DFT results

Compound, Symmetry, System, Functional, Volume per atom [Å3/atom], expt.
ZnB4Sb3, P1, -, r2SCAN+rVV10, 17.2, -
Sc2MgGeP4, "Pm, No. 6", -, r2SCAN+rVV10, 20.2, -
Zn6SbAs3, "Ia-3, No. 206", -, HSE06+D3, 20.9, -
GaO, "Pnnm, No. 58", spin polarisation off, r2SCAN+U, 14.8, -
W7Mo, "Im-3m, No. 229", -, r²SCAN, 15.9, -
MnRuSb2, Pnnm, -, r2SCAN+rVV10, 19.6, -
Mn4Ir2Si, Pmmm, -, r²SCAN, 14.5, -
CoZnB, P21/m, -, r²SCAN, 10.0, -
Sc3Se5, "P2, No. 3", spin polarisation off, r2SCAN+rVV10, 24.2, -
Li3BiO4, P2/c, no spin, r²SCAN, 10.2, -
GdLuY2RuBr5, "P1, No. 1", -, r²SCAN, 29.6, -
Ti3N2, "R-3c, No. 167", -, r²SCAN, 11.1, -
Sr2YSbO6, "P21/c, No. 14", -, r²SCAN, 14.1, -
LaTiAg6, "P3m1, No. 156", -, r²SCAN, 19.9, -
Sm2MoMn3Ge4, "Pm, No. 6", -, r²SCAN, 19.3, -
YbBO3, "R-3c, No. 167", -, r²SCAN, 11.4, YbBO3 (P63/mcm): volume = 10.53 Å³/atom (diffraction)